DFT results

compound	system	theory	calculated bandgap [eV]	expt.
2H-molybdenum ditelluride	two-dimensional structure, thickness 1 layer	LDA	1.2	MoTe2 (P63/mmc): optical gap 1.1 eV (nanostructure, 1 layer, absorption spectrum)